Calculated properties

ZnAl₄P₄S [R3m], lattice parameters set to ZnGa₄P₄S values; GW (G0W0 from r2SCAN); computed band gap: 2.5 eV
BaPdInGa intermetallic [R3m]; N12; mean atomic volume: 26 Å³/atom
calcium palladium germanide CaPd₃Ge [P4mm]; WC; density of states N(E) averaged over approximately EF ± 0.2 eV: 0.263 states/eV per atom
CdTi5 [P-6m2], at 10 GPa; optB88-vdW; density of states N(E) averaged over approximately EF ± 0.2 eV: 0.937 states/eV per atom
Sn₄SiGe₅ [R3m]; DFT (PBEsol); mean atomic volume: 27 Å³/atom
rhombohedral BaTiO₃, ε_biax = +1.6% in the (11-20) plane; TPSS; mean atomic volume: 13 Å³/atom; vs lab value: unstrained BaTiO3 (R3m): volume 12.84 Å³/atom (diffraction)
Ca₂SnGeS₄ [P2/m]; DFT (PBEsol); computed band gap: 1.1 eV
zirconium nickel germanide ZrNiGe [P6₃mc]; r2SCAN meta-GGA; mean atomic volume: 16 Å³/atom
YGaAl2N4 [Cm]; DFT (PBEsol); computed direct gap Eg,dir: 2.658 eV
Sc₃Ru₂Au intermetallic [P4/mmm]; SCAN+rVV10; computed band gap: 0.0 eV
scandium lithium oxide ScLiO₂ [P6₃/mmc]; r2SCAN meta-GGA; ΔHf: -3.1 eV/atom
HRhS₂ [Pmn2₁], ε_biax = +2% in the (010) plane; HSE06+D3; computed direct gap Eg,dir: 1.673 eV; ΔE vs. the undeformed cell: 7.375 meV/atom; mean in-plane stress σ∥ (positive = tensile): 3.744 GPa
francium potassium titanium chloride FrKTiCl₆ [F-43m]; HSE06 hybrid DFT; computed band gap: 3.6 eV
wurtz-kesterite Cu₂ZnSiS₄, ε_biax = +2.4% in the (100) plane; r2SCAN meta-GGA; unit cell dimension a: 6.113 angstrom; lattice constant b: 6.522 angstrom; c-axis lattice parameter: 9.803 angstrom; volumetric mass density: 3.934 g/cm^3; nearest-neighbor distance averaged over all atoms: 2.215 angstrom; d_min(Cu–first shell): 2.297 angstrom; vs lab value: Cu2ZnSiS4 (Pc): a = 6.134 Å (synchrotron powder X-ray diffraction, on the paper's own axes); unstrained Cu2ZnSiS4 (orthorhombic wurtz-stannite, Pmn21): density 3.97 g/cm³ (calculated from X-ray cell)
CdCu₄S₄Se [R3m]; r2SCAN meta-GGA; computed band gap: 0.0 eV
Ta₂CrRh₉ intermetallic [P-3m1]; BEEF-vdW; net magnetic moment μ: 0.1 μ_B/atom